Q: What does DFT-HSE06 give for 2H-ScCuO2?
A: The lattice constant a is 3.223 Å and the lattice constant c is 11.37 Å.
Measurements on it find a = 3.219, c = 11.404 Å (300 K, diffraction).

Q: What does DFT-r2SCAN give for Cu9 In2 Mg1 [#12]?
A: The lattice constant a is 8.543 Å, the lattice constant b is 4.932 Å and the lattice constant c is 8.530 Å.

Q: What does DFT-r2SCAN give for Ni4 Pt1 Zr1 [#216]?
A: The lattice constant a is 6.725 Å, the density is 11.38 g/cm³, the mean distance to the nearest neighbour is 2.503 Å and the mean distance from Ni to its 6 nearest neighbours is 2.378 Å.

Q: What does DFT-r2SCAN give for the Sn(Bi) defect in Bi1 K1 Li6 O6 [#166] (1 out of 4)?
A: The lattice constant a is 8.375 Å, the lattice constant c is 7.267 Å, the mean distance from the doped site to its 6 nearest neighbours is 2.101 Å and the change in volume per atom is -0.705 %.

Task: estimate the DFT-r2SCAN result for O5 P1 Ta1 [#129].
Answer: lattice constant a 6.453 Å and lattice constant c 3.998 Å

Q: What does r2SCAN+rVV10 give for Mo substituting for Ti in 1T-TiS2 [P-3m1] (1 in 9)?
A: The lattice constant a is 3.396 Å, the lattice constant c is 5.759 Å, the mean distance from the doped site to its 6 nearest neighbours is 2.439 Å and the change in volume per atom is -0.537 %.

Task: estimate the DFT-PBEsol result for Fe1 In2 O4 [#141].
Answer: lattice constant a 6.330 Å and lattice constant c 8.955 Å

Task: estimate the DFT-r2SCAN result for a sheet of SnGeSb4Te8.
Answer: lattice constant a 4.307 Å, lattice constant b 7.473 Å and height between the outermost atoms 10.97 Å

Q: What does DFT-r2SCAN give for Rh12 Ta1 Ti19 [#139]?
A: The lattice constant a is 6.158 Å and the lattice constant c is 25.68 Å.

Q: What does r2SCAN+rVV10 give for C4 Cu1 N6 [#136]?
A: The lattice constant a is 6.676 Å, the lattice constant c is 7.348 Å, the density is 1.984 g/cm³, the mean distance to the nearest neighbour is 1.262 Å and the mean distance from Cu to its 4 nearest neighbours is 1.957 Å.

Q: What does DFT-r2SCAN give for Zr substituting for Ti in LiNbO3-type MgTiO3 [R3c] (1 in 8)?
A: The lattice constant a is 5.095 Å, the lattice constant c is 13.82 Å, the mean distance from the doped site to its 3 nearest neighbours is 2.007 Å and the change in volume per atom is 1.750 %.

Q: What does rVV10 give for Pb4 S5 Se1 Sn2 [#6]?
A: The lattice constant a is 6.083 Å, the lattice constant b is 4.248 Å and the lattice constant c is 12.74 Å.